DFT results

LDA run on cubic NbC, biaxial ε_∥ = -2.4%, (001) plane (remark: without LO-TO splitting) finished: highest optical phonon frequency at Γ = 632 cm-1 [experiment: unstrained NbC (Fm-3m): zone-centre TO phonon 17 THz, or 567 cm⁻¹ (zone-centre optical mode, TO and LO not distinguished)]
r2SCAN run on SnWO5 (space group Pmc21), +2% uniaxial strain along [001], other dimensions held (remark: without LO-TO splitting) finished: highest optical phonon frequency at Γ = 1035 cm-1
CHGNet 0.3.0+D3(BJ) (machine-learned potential) run on ScHO2 (space group Cmc21, No. 36) (remark: without LO-TO splitting) finished: highest optical phonon frequency at Γ = 2967 cm-1
MACE-MPA-0+D3(BJ) (machine-learned potential) run on Al4Te2SeS (space group P3m1, No. 156), 2 GPa (remark: without LO-TO splitting) finished: highest optical phonon frequency at Γ = 416 cm-1
SevenNet-l3i5 (machine-learned potential) run on Rb2BiPb3 (space group R-3m) (remark: without LO-TO splitting) finished: highest optical phonon frequency at Γ = 64 cm-1
PET-OMat-S (machine-learned potential) run on MoAl (space group Cmmm, No. 65), under uniaxial strain of +4.5% in the [100] direction (remark: without LO-TO splitting) finished: highest optical phonon frequency at Γ = 348 cm-1
PBE run on R8 Si (space group R-3), at 7.5 GPa (remark: without LO-TO splitting) finished: highest optical phonon frequency at Γ = 521 cm-1 [experiment: Si (Fd-3m) at ambient pressure: highest zone-centre phonon 520 cm⁻¹ (Raman scattering)]
PET-OMat-S (machine-learned potential) run on PtHgPb (space group Imma) (remark: without LO-TO splitting) finished: highest optical phonon frequency at Γ = 164 cm-1
rSCAN run on rock-salt SrS (remark: without LO-TO splitting) finished: highest optical phonon frequency at Γ = 187 cm-1 [experiment: zone-centre TO phonon 194 cm⁻¹ (NaCl type)]
PET-MAD-S 1.6+D3(BJ) (machine-learned potential) run on rock-salt AgBr (space group Fm-3m) (remark: without LO-TO splitting) finished: highest optical phonon frequency at Γ = 86 cm-1 [experiment: highest zone-centre phonon 79 cm⁻¹ (290 K, far-infrared reflection)]
MACE-MPA-0 (machine-learned potential) run on Ga3AlP2Sb2 (space group Amm2, No. 38) (remark: without LO-TO splitting) finished: highest optical phonon frequency at Γ = 382 cm-1
r2SCAN+D3(BJ) run on BiSeBr (space group Pnma) (remark: without LO-TO splitting) finished: highest optical phonon frequency at Γ = 192 cm-1 [experiment: BiSeBr (Pnma): highest zone-centre phonon 180 cm⁻¹ (film, Raman)]
PET-OMat-S+D3(BJ) (machine-learned potential) run on In4Te2SeS (space group P3m1, No. 156) (remark: without LO-TO splitting) finished: highest optical phonon frequency at Γ = 234 cm-1
r2SCAN run on GdFeO3-type BaZrS3, biaxial ε_∥ = +1%, (100) plane (remark: without LO-TO splitting) finished: highest optical phonon frequency at Γ = 367 cm-1
PET-OMat-S (machine-learned potential) run on Cs2SnClI5 (space group I4mm, No. 107), 4 GPa (remark: without LO-TO splitting) finished: highest optical phonon frequency at Γ = 253 cm-1
PET-MAD-S 1.6 (machine-learned potential) run on ZnTe (space group F-43m) (remark: without LO-TO splitting) finished: highest optical phonon frequency at Γ = 179 cm-1 [experiment: highest zone-centre phonon 177 cm⁻¹ (zinc blende, single crystal, 300 K, off-resonance Raman)]